First-principles data

We ran HSE06 hybrid DFT on tetragonal SrZrO3 (I4/mcm) and found that its average volume per atom is 13.9 A^3/atom. Measurements on SrZrO3 (Pnma) find a volume of 13.79 Å³/atom (diffraction).
When LiMnF4 (P21/c, No. 14) is calculated with HSEsol, the net spin moment is 0.67 μB/atom.
When a (100)-oriented surface of TaNb2Ge2 (P4/mbm, No. 127) (10.2-Å-thick slab) is calculated with BEEF-vdW, the calculated band gap Eg is 0.00 eV.
When a (100)-oriented surface of Ag7Al (I4/mmm, No. 139) (10.1-Å-thick slab) is calculated with DFT-LDA, the work function φ is 4.45 eV.
When RbLi2BiCl6 (R-3, No. 148) is calculated with GGA-PBEsol, the average electron effective mass is 0.96 mₑ.
When a (11-20)-oriented surface of Ba2AuO2Br (R-3m, No. 166) (6.4-Å-thick slab) is calculated with SCAN+rVV10, the electron affinity is 1.61 eV.
We ran HSE06 hybrid DFT on Sb_Te (site 3 of 6) in Cd4Hg3SeTe6 (P1, No. 1) (1-in-12 replacement) (remark: doubtful: the cell isn't fully relaxed) and found that its calculated max. energy gap near EF is 0.468 eV and its calculated ε(lowest unoccupied) − ε(highest occupied) is 0.000 eV.
When a (100)-oriented surface of Mg3Rh2Zn4 (C2/m, No. 12) (8.3-Å-thick slab) is calculated with r2SCAN meta-GGA, the average nearest-neighbor distance ⟨dNN⟩ is 2.605 Å, the z_max − z_min of the slab's atomic positions is 7.410 Å and the min. internuclear distance is 2.499 Å.
When the (001) surface of Cs4RuO4 (I4/m) (8.8 Å film) is calculated with HSEsol (remark: not the ground state), the electron affinity is 1.16 eV.
We ran r2SCAN meta-GGA on Nb_Ge in Ga2GeO5 (Pnnm, No. 58) (1-in-4 replacement) (remark: doubtful: differences from other cells or methods may come from unequal k-meshes, smearings or other settings) and found that its largest local spin magnetic moment μ_spin is 0.463 μB.
We ran GAM on a (110)-oriented surface of MgZrZn2 (Fm-3m, No. 225) (6.9-Å-thick slab) and found that its DOS within ~0.2 eV of EF is 0.629 states/eV per atom.
When Al substituting for Fe in Fe2PdNi (I4/mmm) (1 in 16) is calculated with GGA-PBEsol, the DOS within ~0.4 eV of EF is 0.740 states/eV per atom, the spin polarisation of the electronic states near the Fermi level is -44.26 %, the total spin magnetic moment of the cell is 47.76 μB and the largest local spin magnetic moment μ_spin is 2.768 μB.
When Sc4Ni4GaSi3 (P2/m, No. 10) is calculated with HSE06 hybrid DFT, the formation energy is -0.74 eV atom⁻¹.
When the (010) surface of Sr3Al2Ge2 (Immm) (4.8 Å film) is calculated with GGA-PBEsol, the work function φ is 2.54 eV.
When Ti4SiGeW2C8 (Cm, No. 8) is calculated with PET-MAD-S 1.6 (machine-learned potential), the isotropic shear modulus μ (Hill approximation) is 83.73 GPa, the Hill-averaged Young's modulus is 216.2 GPa, the maximum zone-centre phonon frequency ω_max of the modelled cell is 766.2 1/cm, the ΔE_mix vs. P3m1 Ti2SiWC4 and P3m1 Ti2GeWC4 is -0.104 meV per atom, the VRH Poisson's ratio is 0.291 and the vL (polycrystal) is 6.750 km/s.
When Al_Ni in TiRh2Ni (P4/mmm, No. 123) (1-in-8 replacement) is calculated with HSE06 hybrid DFT, the DOS within ~0.4 eV of EF is 0.585 states/eV per atom.
We ran GGA-PBEsol on a (100)-oriented surface of Rb2K2OBr2 (I4/mmm, No. 139) (10.3-Å-thick slab) and found that its electron affinity is 1.61 eV.
When the (11-20) surface of TiVN (P3m1) (4.3 Å film) is calculated with optB88-vdW, the DOS within ~0.2 eV of EF is 0.846 states/eV per atom.
When SrSiVBiO8 (P3) is calculated with r2SCAN meta-GGA (remark: doubtful), the orientationally averaged effective hole mass (harmonic average) is 2.419 mₑ.
When a (110) film of TaAuAg (about 8 Å thick) is calculated with MS-PBEl, the DOS within ~0.2 eV of EF is 0.646 states/eV per atom.
When Br_F (3-fold site) in Na2CrF4 (P21/c, No. 14) (1-in-16 replacement) is calculated with DD-r²SCANH, the calculated max. energy gap near EF is 5.998 eV, the calculated ε(lowest unoccupied) − ε(highest occupied) is 5.998 eV, the total spin magnetic moment of the cell is 16 μB and the largest local spin magnetic moment μ_spin is 3.378 μB.
We ran BEEF-vdW on Mn5Ga6 (Immm, No. 71) and found that its DOS within ~0.4 eV of EF is 0.699 states/eV per atom, its spin polarisation of the electronic states near the Fermi level is -39.56 % and its largest local spin magnetic moment μ_spin is 2.794 μB.
We ran DFT-LDA on In2Ga2TeSe2S (Pm, No. 6) and found that its average volume per atom is 26.8 A^3/atom.
We ran r²SCAN+D3(BJ) on Te_Se in Cu2CdSnS2Se2 (Fmm2, No. 42) (1-in-8 replacement) and found that its substitutional energy is 0.60 eV.
We ran r2SCAN meta-GGA on neutral V_Ta (site 2 of 3) in Ta5WC6 (C2/m, No. 12) (supercell of 36 atoms) and found that its DOS within ~0.4 eV of EF is 0.241 states/eV per atom.
When a (11-20)-oriented surface of BaCaS2 (P63/mmc, No. 194) (6.2-Å-thick slab) is calculated with HISS, the calculated direct gap Eg,dir is 3.023 eV.
When Y2Mg3SiGe (P-1, No. 2) is calculated with GGA-PBEsol, the DOS within ~0.4 eV of EF is 0.490 states/eV per atom and the ΔE_mix vs. C2/m Y2Mg3Si2 and C2/m Y2Mg3Ge2 is 2.397 meV per atom.
We ran GGA-PBEsol on a (001)-oriented surface of rock-salt silver monofluoride (Fm-3m, No. 225) (9.8-Å-thick slab) and found that its electron affinity is 6.18 eV.
When neutral Si_Pd (3-fold site) in Ru3PtPd2Si3 (Pm, No. 6) (supercell of 36 atoms) is calculated with GGA-PBEsol (remark: doubtful: the cell, or its vacuum, may be too small for this result), the DOS within ~0.4 eV of EF is 0.656 states/eV per atom.
We ran GGA-PBEsol on neutral Mn_Ni (site 3 of 3) in Mn2Fe3Ni5 (P2/m, No. 10) (supercell of 30 atoms) (remark: doubtful) and found that its mean radial shift ⟨Δr⟩ of the defect's first neighbours (negative if inward) is -0.020 Å and its maximum displacement of a host atom from its unrelaxed position is 0.103 Å.
We ran r2SCAN meta-GGA on a (010)-oriented surface of Al4GaP3As2 (Cm, No. 8) (3.9-Å-thick slab) and found that its electron affinity is 3.60 eV.
When Re_Mg in chalcopyrite magnesium silicon arsenide (I-42d, No. 122) (1-in-16 replacement) is calculated with SCAN+rVV10, the total spin magnetic moment of the cell is 1 μB and the largest local spin magnetic moment μ_spin is 0.642 μB.